Q: What does GGA-PBEsol give for TiAuB (space group #164) (remark: without LO-TO splitting)?
A: The highest optical phonon frequency at Γ is 927 cm^-1.

Task: estimate the r²SCAN result for ScCu₂GaO₄ (space group #164) (+2.25% (0001) biaxial strain) (remark: without LO-TO splitting).
Answer: highest optical phonon frequency at Γ 747 cm^-1

Q: What does LDA give for Ag2ZnGeS4 (space group I-42m) (remark: without LO-TO splitting)?
A: The highest optical phonon frequency at Γ is 372 cm^-1.

Task: estimate the GGA-PBEsol result for CaYCdAg (space group #216) (remark: without LO-TO splitting).
Answer: highest optical phonon frequency at Γ 187 cm^-1

Task: estimate the HSE06+D3(BJ) result for hexagonal GaTe (space group #194) (remark: without LO-TO splitting).
Answer: highest optical phonon frequency at Γ 297 cm^-1
Experiment gives GaTe (P63/mmc) a highest zone-centre phonon of 287.1 cm⁻¹ (film, micro-Raman).

Task: estimate the GGA-PBEsol result for CrB-type YGe (space group #63) ((001) plane strained biaxially by +1.6%, remaining dimensions unchanged) (remark: without LO-TO splitting).
Answer: highest optical phonon frequency at Γ 202 cm^-1

Q: What does PET-OMAD-S (machine-learned potential) give for Pb₃Sn₂SeTe₄ (space group #107) (remark: without LO-TO splitting)?
A: The highest optical phonon frequency at Γ is 113 cm^-1.

Q: What does MACE-MPA-0 (machine-learned potential) give for Au₅GeSb (space group #123) (remark: without LO-TO splitting)?
A: The highest optical phonon frequency at Γ is 140 cm^-1.

Task: estimate the GFN1-xTB (tight binding) result for GeBi₄Te₇ (space group #164) ((0001) plane strained biaxially by -3%, remaining dimensions unchanged) (remark: without LO-TO splitting).
Answer: highest optical phonon frequency at Γ 206 cm^-1

Q: What does HISS give for ReRhCoSi (space group #216) (at the lattice parameters of MnRhCoSi) (remark: without LO-TO splitting)?
A: The highest optical phonon frequency at Γ is 291 cm^-1.

Task: estimate the HSE06+D3(BJ) result for Au₂P₂TeSe₃ (space group #1) (remark: without LO-TO splitting).
Answer: highest optical phonon frequency at Γ 488 cm^-1

Task: estimate the GFN1-xTB (tight binding) result for GaAl₃P₃Sb (space group #8) (remark: without LO-TO splitting).
Answer: highest optical phonon frequency at Γ 403 cm^-1

Q: What does Tersoff (force field) give for SiGe₉ (space group #119) (under uniaxial strain of +1.6% in the [110] direction, other dimensions fixed) (remark: without LO-TO splitting)?
A: The highest optical phonon frequency at Γ is 425 cm^-1.

Task: estimate the r²SCAN result for Al₃GaS₄Se₂ (space group #8) (at the lattice parameters of Al₃InS₄Se₂) (remark: without LO-TO splitting).
Answer: highest optical phonon frequency at Γ 481 cm^-1

Q: What does SevenNet-l3i5 (machine-learned potential) give for YCuSn (space group P63mc) (on the lattice of YAuSn) (remark: without LO-TO splitting)?
A: The highest optical phonon frequency at Γ is 144 cm^-1.

Task: estimate the r²SCAN result for SrNbNO₂ (space group #108) (-1% uniaxial strain parallel to [110]) (remark: without LO-TO splitting).
Answer: highest optical phonon frequency at Γ 926 cm^-1

Task: estimate the PET-OMat-S (machine-learned potential) result for Mg₂Mn₂SeTe₃ (space group #115) (at the lattice parameters of Mg₂Zn₂SeTe₃) (remark: without LO-TO splitting).
Answer: highest optical phonon frequency at Γ 302 cm^-1

Task: estimate the r²SCAN result for CsSnGaF₆ (space group #1) (-2.4% uniaxial strain parallel to [001]) (remark: doubtful; without LO-TO splitting).
Answer: highest optical phonon frequency at Γ 571 cm^-1

Task: estimate the r²SCAN result for HgZn₃Se₂Te₂ (space group #6) (remark: without LO-TO splitting).
Answer: highest optical phonon frequency at Γ 210 cm^-1

Task: estimate the GGA-PBEsol result for AcScSO₆ (space group #149) (remark: without LO-TO splitting).
Answer: highest optical phonon frequency at Γ 733 cm^-1

Task: estimate the HSE06 result for PtSbTe (space group Pmn21) (remark: without LO-TO splitting).
Answer: highest optical phonon frequency at Γ 190 cm^-1

Q: What does PET-OMAD-S (machine-learned potential) give for Mo₂Zn₂C (space group #194) (remark: without LO-TO splitting)?
A: The highest optical phonon frequency at Γ is 679 cm^-1.

Task: estimate the r²SCAN result for FeTaF6 (space group Fm-3m) (+2% uniaxial strain along [001], other dimensions held) (remark: doubtful: the run may have ended in a false, metastable or unconverged electronic or spin state; without LO-TO splitting).
Answer: highest optical phonon frequency at Γ 576 cm^-1

Q: What does PET-OMat-S (machine-learned potential) give for Sn5S2Se2Te (space group R3m) (+2.4% biaxial strain in the (10-10) plane) (remark: without LO-TO splitting)?
A: The highest optical phonon frequency at Γ is 212 cm^-1.

Task: estimate the rVV10 result for WHfSe3Te (space group P3m1) (remark: without LO-TO splitting).
Answer: highest optical phonon frequency at Γ 267 cm^-1

Q: What does SevenNet-0 (machine-learned potential) give for GdZnAsO (space group #166) (remark: without LO-TO splitting)?
A: The highest optical phonon frequency at Γ is 401 cm^-1.

Q: What does r²SCAN give for Y₂SiS (space group #166) (remark: without LO-TO splitting)?
A: The highest optical phonon frequency at Γ is 332 cm^-1.

Task: estimate the HSE06 result for MgAuCuSn (space group #216) (remark: without LO-TO splitting).
Answer: highest optical phonon frequency at Γ 202 cm^-1

Task: estimate the r²SCAN result for SrZn₂F₆ (space group #162) (-1% uniaxial strain parallel to [1-100]) (remark: without LO-TO splitting).
Answer: highest optical phonon frequency at Γ 451 cm^-1

Task: estimate the r2SCAN+D3(BJ) result for CuAlSe₂ (space group #84) (remark: without LO-TO splitting).
Answer: highest optical phonon frequency at Γ 440 cm^-1

Task: estimate the PET-OMAD-S (machine-learned potential) result for Ag₂Se (space group #19) (remark: without LO-TO splitting).
Answer: highest optical phonon frequency at Γ 186 cm^-1

Task: estimate the r²SCAN result for In₅P₄Sb (space group #119) (-3% (001) biaxial strain) (remark: without LO-TO splitting).
Answer: highest optical phonon frequency at Γ 338 cm^-1